{"formula": "Ti2TaSi2", "sg": "P4/mbm", "xc": "PBEsol", "density of states N(E) averaged over approximately E_F ± 0.2 eV [states/eV per atom]": 0.435, "G_VRH [GPa]": 121.2, "polycrystalline Young's modulus (Hill) [GPa]": 296.0, "single-crystal elastic constant C11 [GPa]": 376.0, "single-crystal elastic constant C12 [GPa]": 97.70, "single-crystal elastic constant C13 [GPa]": 107.7}
{"formula": "Ni4N (nickel nitride)", "sg": "Pm-3m, no. 221", "case": "+2.4% biaxial strain in the (001) plane, other dimensions held", "xc": "HSE06", "remark": "doubtful: the cells may be in different spin or electronic states, so their differences needn't come from the stated change", "density of states N(E) averaged over approximately E_F ± 0.2 eV [states/eV per atom]": 0.257, "spin polarisation near the Fermi level [%]": -14.66, "largest local spin magnetic moment μ_spin [μB]": 1.022, "strain energy [meV/atom]": -92.95}
{"formula": "Y-Pd-Cd-Al compound Y2PdCdAl4", "sg": "Amm2, no. 38", "xc": "HSE06", "density of states N(E) averaged over approximately E_F ± 0.2 eV [states/eV per atom]": 0.302}
{"formula": "Au2TiAl", "sg": "P4/mmm", "xc": "optB88-vdW", "density of states N(E) averaged over approximately E_F ± 0.2 eV [states/eV per atom]": 0.583, "spin polarisation near the Fermi level [%]": 7.11, "largest local spin magnetic moment μ_spin [μB]": 0.847}
{"formula": "Sc2Rh6B (scandium rhodium boride)", "sg": "Fm-3m, no. 225", "case": "on the lattice of Ti2Rh6B", "xc": "r2SCAN", "density of states N(E) averaged over approximately E_F ± 0.2 eV [states/eV per atom]": 0.547}
{"formula": "Mg2LuAs2", "sg": "P-3m1", "xc": "SOGGA", "density of states N(E) averaged over approximately E_F ± 0.2 eV [states/eV per atom]": 0.337}
{"formula": "ScTiN (scandium titanium nitride)", "sg": "P3m1, no. 156", "xc": "r2SCAN", "density of states N(E) averaged over approximately E_F ± 0.2 eV [states/eV per atom]": 0.739, "average electron speed at the Fermi level [10⁵ m/s]": 2.464, "unscreened plasma energy averaged over polarisation directions [eV]": 3.127, "unscreened plasma energy in the basal plane [eV]": 3.439, "free-carrier plasma energy in the c direction [eV]": 2.385, "direction-averaged ρλ [10⁻¹⁶ Ω m²]": 15.42}
{"formula": "Ta-Pt compound TaPt2", "sg": "Cmcm, no. 63", "xc": "LDA (VWN)+SOC", "density of states N(E) averaged over approximately E_F ± 0.2 eV [states/eV per atom]": 0.416}
{"formula": "alpha-Ti", "case": "+1% uniaxial strain along [11-20]", "xc": "r2SCAN+rVV10", "density of states N(E) averaged over approximately E_F ± 0.2 eV [states/eV per atom]": 0.931, "average electron speed at the Fermi level [10⁵ m/s]": 3.127, "strain energy [meV/atom]": 0.519, "uniaxial stress (tension positive) [GPa]": 1.394}
{"formula": "Ba-Sr-Y compound Ba2SrY", "sg": "Cmmm, no. 65", "xc": "r2SCAN", "density of states N(E) averaged over approximately E_F ± 0.2 eV [states/eV per atom]": 1.244, "average electron speed at the Fermi level [10⁵ m/s]": 2.381, "unscreened plasma energy averaged over polarisation directions [eV]": 2.146, "direction-averaged ρλ [10⁻¹⁶ Ω m²]": 32.83}
{"formula": "B20-type MnGe", "xc": "PBEsol", "density of states N(E) averaged over approximately E_F ± 0.2 eV [states/eV per atom]": 0.690, "spin polarisation near the Fermi level [%]": 9.91, "largest local spin magnetic moment μ_spin [μB]": 1.969, "measured": "ordered moment 1.81 μB (for Mn, in a model of a helix of constant moment, at 1.8 K, by neutron diffraction, on a powder)"}
{"formula": "Ta3TiC2Sn2", "sg": "P3m1, no. 156", "xc": "SCAN", "density of states N(E) averaged over approximately E_F ± 0.2 eV [states/eV per atom]": 0.426}
{"formula": "Hf2ScN (hafnium scandium nitride)", "sg": "P63/mmc, no. 194", "xc": "HSE06", "density of states N(E) averaged over approximately E_F ± 0.2 eV [states/eV per atom]": 0.494}
{"formula": "Ti4ZrN4 (titanium zirconium nitride)", "sg": "I4/m, no. 87", "case": "-4.5% biaxial strain in the (001) plane", "xc": "LDA", "remark": "doubtful: the average over energy may be far from the value at the Fermi level itself, and can even change the other way", "density of states N(E) averaged over approximately E_F ± 0.2 eV [states/eV per atom]": 0.449}
{"formula": "ZrTiCSe", "sg": "P-6m2, no. 187", "xc": "WC", "density of states N(E) averaged over approximately E_F ± 0.2 eV [states/eV per atom]": 0.256}
{"formula": "Ta3NbN4 (tantalum niobium nitride)", "sg": "Pmm2, no. 25", "xc": "r2SCAN", "density of states N(E) averaged over approximately E_F ± 0.2 eV [states/eV per atom]": 0.032}
{"formula": "CSi3Ge4", "sg": "R3m, no. 160", "xc": "LAK", "density of states N(E) averaged over approximately E_F ± 0.2 eV [states/eV per atom]": 0.040}
{"formula": "Ba-Mg-In compound Ba2MgIn3", "sg": "Cm, no. 8", "case": "+0.75% biaxial strain in the (001) plane", "xc": "HISS", "density of states N(E) averaged over approximately E_F ± 0.2 eV [states/eV per atom]": 0.405, "strain energy [meV/atom]": 0.884, "half-trace of the in-plane stress tensor (compression negative) [GPa]": 0.545}
{"formula": "L12 CrPd3", "case": "+6.75% shear strain between [110] and [001]", "xc": "r2SCAN+rVV10", "remark": "not the ground state", "density of states N(E) averaged over approximately E_F ± 0.2 eV [states/eV per atom]": 1.287, "average electron speed at the Fermi level [10⁵ m/s]": 2.794, "spin polarisation near the Fermi level [%]": 48.41, "largest local spin magnetic moment μ_spin [μB]": 3.385, "strain energy [meV/atom]": 18.84, "shearing stress (τ) [GPa]": 6.241}
{"formula": "Ir-Ni-Cu compound IrNiCu4", "sg": "P4/mmm, no. 123", "xc": "r2SCAN", "density of states N(E) averaged over approximately E_F ± 0.2 eV [states/eV per atom]": 0.751, "unscreened plasma energy averaged over polarisation directions [eV]": 5.829, "unscreened plasma energy in the basal plane [eV]": 6.554, "free-carrier plasma energy in the c direction [eV]": 4.002, "direction-averaged ρλ [10⁻¹⁶ Ω m²]": 7.595, "bulk resistivity × MFP, basal plane [10⁻¹⁶ Ω m²]": 5.938}
{"formula": "Zr-Ag-Zn compound Zr3AgZn2", "sg": "P4/mmm, no. 123", "xc": "WC", "density of states N(E) averaged over approximately E_F ± 0.2 eV [states/eV per atom]": 0.764}
{"formula": "LaPdGe2Sn", "sg": "I4mm, no. 107", "xc": "r2SCAN+rVV10", "density of states N(E) averaged over approximately E_F ± 0.2 eV [states/eV per atom]": 0.256}
{"formula": "SrLaAu2P2 (strontium lanthanum gold phosphide)", "sg": "P-3m1, no. 164", "case": "-3.6% uniaxial strain along [11-20]", "xc": "WC", "density of states N(E) averaged over approximately E_F ± 0.2 eV [states/eV per atom]": 0.339, "strain energy [meV/atom]": 13.07, "uniaxial stress (tension positive) [GPa]": -5.170}
{"formula": "YTi2Ru3", "sg": "P4/mmm", "xc": "HSE06", "density of states N(E) averaged over approximately E_F ± 0.2 eV [states/eV per atom]": 0.255, "G_VRH [GPa]": 94.69, "polycrystalline Young's modulus (Hill) [GPa]": 243.7, "single-crystal elastic constant C11 [GPa]": 381.4, "single-crystal elastic constant C12 [GPa]": 93.57, "single-crystal elastic constant C13 [GPa]": 102.2}
{"formula": "Ti-Au-Al compound TiAuAl2", "sg": "P4/mmm, no. 123", "xc": "HSE06", "density of states N(E) averaged over approximately E_F ± 0.2 eV [states/eV per atom]": 0.358, "average electron speed at the Fermi level [10⁵ m/s]": 6.373, "G_VRH [GPa]": 73.15, "polycrystalline Young's modulus (Hill) [GPa]": 186.1, "single-crystal elastic constant C11 [GPa]": 226.8, "single-crystal elastic constant C12 [GPa]": 102.7}
{"formula": "PbGe3Si", "sg": "Imm2, no. 44", "case": "+3% uniaxial strain along [010]", "xc": "PBEsol", "density of states N(E) averaged over approximately E_F ± 0.2 eV [states/eV per atom]": 0.117, "strain energy [meV/atom]": 4.800, "uniaxial stress (tension positive) [GPa]": 1.949}
{"formula": "L12 YAl3", "sg": "Pm-3m", "xc": "mBEEF", "density of states N(E) averaged over approximately E_F ± 0.2 eV [states/eV per atom]": 0.273, "average electron speed at the Fermi level [10⁵ m/s]": 8.988, "E − E(P63/mmc) [meV/atom]": 29.57}
{"formula": "CdY3N (cadmium yttrium nitride)", "sg": "Pmmm, no. 47", "xc": "r2SCAN+SOC", "density of states N(E) averaged over approximately E_F ± 0.2 eV [states/eV per atom]": 0.625}
{"formula": "CaScCo2Pb2", "sg": "P-3m1", "xc": "r2SCAN", "density of states N(E) averaged over approximately E_F ± 0.2 eV [states/eV per atom]": 0.679}
{"formula": "Ta-Nb-Mn compound TaNbMn2", "sg": "P4/mmm, no. 123", "case": "on the lattice of HfNbMn2", "xc": "r2SCAN+SOC", "density of states N(E) averaged over approximately E_F ± 0.2 eV [states/eV per atom]": 0.268}
{"formula": "In4GeS3", "sg": "I4/mmm, no. 139", "case": "+2% uniaxial strain along [100]", "xc": "optB86b-vdW", "density of states N(E) averaged over approximately E_F ± 0.2 eV [states/eV per atom]": 0.256}
{"formula": "W-Nb-Ru-Cu compound W2NbRu2Cu", "sg": "P4mm, no. 99", "case": "on the lattice of Ta2NbRu2Cu", "xc": "BEEF-vdW", "density of states N(E) averaged over approximately E_F ± 0.2 eV [states/eV per atom]": 1.195}